Calculated properties

Crystal	Symmetry	System	measured	Method	Remark	Result
GaO3Sc	No. 161	(11-20)-oriented surface, 7.7 Å thick	-	DFT-r2SCAN	-	theoretical minimum direct energy gap 3.461 eV
beta-tin-type InSb	No. 119	(1 0 0)-oriented surface, 14.9 Å thick	-	DFT-PBE	-	density of states at the Fermi level 0.529 states/eV per atom
B2 RuZr	-	(1 1 0)-oriented surface, 9.1 Å thick	-	SevenNet-l3i5 (machine-learned potential)	-	surface formation energy 1.76 J m⁻²
BiTaS4	Cm	sheet, 1 layer	-	DFT-PBE	-	density of states within about 0.2 eV of the Fermi energy 0.262 states/eV per atom
IOY	No. 129	-	-	vdW-DF-cx	-	mean atomic volume 23.2 Å^3/atom
GeSe2	No. 122	neutral O_{i} center, selenium-rich, 24 atoms/cell	-	SevenNet-0+D3(BJ) (machine-learned potential)	doubtful: it relaxed to a cell whose proportions differ from the given one's by over 8%	defect formation energy -0.66 eV
LaYAl2O6	R32	neutral Al vacancy, 40-atom cell	-	DFT-PBEsol	-	net spin magnetisation per cell 3 Bohr magnetons; largest local magnetic moment (spin contribution) 0.347 Bohr magnetons
Ba3Si8Sr	No. 155	-	-	DFT-PBE	-	isotropic aggregate V_S 2.911 km s⁻¹; Debye temperature Θ_D from the average sound velocity 328.4 K
tapiolite FeO6Ta2	-	(1 0 0)-oriented surface, 9.6 Å thick	-	PET-OMat-S (machine-learned potential)	-	surface formation energy 0.94 J m⁻²
MoTe8W3	No. 187	As_{Te} center (site 1 of 4), doped with 12.5% arsenic	-	rVV10	doubtful: the cells may differ in a second way, such as a distortion that only some of them made, so their differences needn't come from the stated change	net spin magnetisation per cell 0.278 Bohr magnetons; largest local magnetic moment (spin contribution) 0.110 Bohr magnetons
chalcopyrite AgGaTe2	-	-	a = 6.301, c = 11.96 Å (chalcopyrite, 298 K)	DFT-r2SCAN	-	lattice parameter along the a axis 6.362 Å; unit-cell parameter c 12.12 Å
paraguanajuatite (Bi2Se3)	-	free-standing 2D crystal, 1 ML	Bi2Se3 (tetradymite-type layered, R-3m): optical gap 0.63 eV (few layers, film, 3 layers, optical absorption)	HSE06@PBE	-	theoretical band gap 1.46 eV
MoNbW	No. 42	(0 1 0)-oriented surface, 9.0 Å thick	-	DFT-PBE	-	density of states within about 0.2 eV of the Fermi energy 0.716 states/eV per atom
As5GaIn5P	No. 156	Ge_{As} center (site 2 of 5), 1-in-15 replacement	-	AM05	-	theoretical HOMO-LUMO gap 0.000 eV
Fe4NiPd3Pt4	No. 1	-	-	DFT-r2SCAN	doubtful: it includes the strain energy of another functional's geometry	energy of mixing ΔE_mix (reference states: FePtNi and FePtPd, both in space group Cm) 24.13 meV atom⁻¹
As2Zr	No. 62	(0 0 1)-oriented surface, 18.0 Å thick	-	DFT-PBE	doubtful: it includes the strain energy of another functional's geometry	surface formation energy 1.26 J m⁻²